First-principles data

Cs2LiCu2Fe2TaSe8 [P2]
functional: DFT (r2SCAN)
G-modulus: 12 GPa
elastic modulus: 30 GPa

Cu3Fe2O6 [Im-3m]
functional: r2SCAN+U
G-modulus: 58 GPa
elastic modulus: 150 GPa

La5As4H [I4/m, No. 87]
functional: DFT (r2SCAN)
G-modulus: 35.4 GPa
elastic modulus: 89 GPa

Mg4CdZnNiO7 [R3m, No. 160]
functional: r2SCAN+U
G-modulus: 98 GPa
elastic modulus: 248 GPa

AlSeF7 [Cc]
functional: DFT (r2SCAN)
G-modulus: 8 GPa
elastic modulus: 21 GPa

PbSnSe3 [Pnma, No. 62]
functional: r2SCAN+rVV10
G-modulus: 11 GPa
elastic modulus: 30 GPa

MgBH3 [Pnma, No. 62]
functional: DFT (r2SCAN)
G-modulus: 26 GPa
elastic modulus: 65 GPa

BeCN2 [Cc, No. 9]
functional: DFT (r2SCAN)
G-modulus: 136 GPa
elastic modulus: 326 GPa

Ti4GeN3 [P63/mmc, No. 194]
functional: DFT (r2SCAN)
G-modulus: 141 GPa
elastic modulus: 350 GPa

zincite (zinc(II) oxide)
functional: DFT (r2SCAN)
G-modulus: 42 GPa
elastic modulus: 115 GPa
expt.: shear modulus = 45 GPa (hexagonal, 293 K, polycrystal average from single-crystal data), Young's modulus = 125 GPa (ceramic, approximate, extrapolated to zero porosity, ultrasonic velocity)

Ni2Pd4Te [P4/mmm, No. 123]
functional: DFT (PBEsol)
G-modulus: 49 GPa
elastic modulus: 133 GPa

orthorhombic copper germanate [Pmma, No. 51]
functional: r2SCAN+U+rVV10
G-modulus: 35 GPa
elastic modulus: 89 GPa

FeGa3O6 [C2/c]
functional: r2SCAN+rVV10
G-modulus: 74 GPa
elastic modulus: 197 GPa

La5Fe2Nb2Si2N7 [I4/mmm, No. 139]
functional: DFT (r2SCAN)
G-modulus: 61 GPa
elastic modulus: 157 GPa

Hg2CdTe2S [Cmc21]
functional: r2SCAN+rVV10
G-modulus: 14 GPa
elastic modulus: 37 GPa

Ba2CoCu2N2 [Cmce, No. 64]
functional: DFT (PBEsol)
G-modulus: 25 GPa
elastic modulus: 67 GPa

ZrTaCo2 [Pmmn, No. 59]
functional: DFT (PBEsol)
G-modulus: 57 GPa
elastic modulus: 155 GPa

HfNb2MoS2 [P4mm]
functional: MS2
G-modulus: 59 GPa
elastic modulus: 140 GPa

Ti3CdC2 [P-3m1, No. 164]
functional: DFT (r2SCAN)
G-modulus: 71.3 GPa
elastic modulus: 184 GPa

gamma-trititanium pentoxide
functional: r2SCAN+U
G-modulus: 87 GPa
elastic modulus: 227 GPa

NaCa6Mn7Te14 [P-3]
functional: DFT (r2SCAN)
G-modulus: 20 GPa
elastic modulus: 53 GPa

ZrMnB4 [Pbam]
functional: DFT (r2SCAN)
G-modulus: 205 GPa
elastic modulus: 474 GPa

Fe3ScO6 [P21]
functional: r2SCAN+U
G-modulus: 66 GPa
elastic modulus: 175 GPa

KAuTe [Pmma, No. 51]
functional: r2SCAN+rVV10
G-modulus: 10.6 GPa
elastic modulus: 27.1 GPa

MnP-type nickel germanide
functional: DFT (r2SCAN)
G-modulus: 71 GPa
elastic modulus: 184 GPa

LiCu3Al4Te8 [P-4, No. 81]
functional: DFT (r2SCAN)
G-modulus: 24 GPa
elastic modulus: 61 GPa

Zr3Co2Ni2Sn3 [I-4m2, No. 119]
functional: DFT (PBEsol)
G-modulus: 76 GPa
elastic modulus: 194 GPa

VRu3Ge2 [P4/nmm, No. 129]
functional: DFT (r2SCAN)
G-modulus: 99 GPa
elastic modulus: 262 GPa

CuNiO3 [Cmmm, No. 65]
functional: DFT (r2SCAN)
G-modulus: 59 GPa
elastic modulus: 163 GPa

zirconium titanate (ZrTiO4) [P2/c, No. 13]
functional: DFT (r2SCAN)
G-modulus: 87 GPa
elastic modulus: 229 GPa
expt.: ZrTiO4 (alloy, Pbcn): Young's modulus = 161 GPa (impulse excitation on ceramics of several porosities)

scandium thiophosphate (ScPS4) [P21/c, No. 14]
functional: DFT (r2SCAN)
G-modulus: 5 GPa
elastic modulus: 14 GPa

V3ZnN [R-3m, No. 166]
functional: DFT (r2SCAN)
G-modulus: 86 GPa
elastic modulus: 220 GPa